Formula, Symmetry, Case, Functional, Volume per atom [Å3/atom], experimental value
cubic La3Cu3Sb4, "I-43d, #220", +0.75% biaxial strain in the (110) plane, r²SCAN, 24.4, -
rhombohedral NaSbSe2, "R-3m, #166", -, PET-OMat-S (machine-learned potential), 26.5, -
rhombohedral K3TaSeTe3, "R3m, #160", -, PET-OMat-S (machine-learned potential), 39.3, -
orthorhombic Ta5WSi8, "Amm2, #38", -, PET-OMAD-S (machine-learned potential), 14.8, -
tetragonal MgHg2Zn2Se5, "I-4m2, #119", -, PET-OMAD-S (machine-learned potential), 25.5, -
tetragonal manganese distannide (MnSn2), "I4/mcm, #140", -, MACE-MPA-0 (machine-learned potential), 20.2, volume = 20.13 Å³/atom (diffraction)
orthorhombic BaAg2GeSe2Te2, "Fmm2, #42", -, HSE06, 30.1, -
Ag12InSn2, I4/m, -, PET-OMAD-S (machine-learned potential), 17.8, -
rhombohedral IrCo2CuAl4, "R-3m, #166", -, r²SCAN, 12.3, -
trigonal CoNi3Au3In3, "P3m1, #156", -, r²SCAN, 16.8, -
rhombohedral ZrTiSnS6, "R-3, #148", R-3 order with 100% unlike pairs, HSE06+D3, 22.2, -
trigonal Zr2Pt2Se7Te, "P3m1, #156", -, rev-vdW-DF2, 23.7, -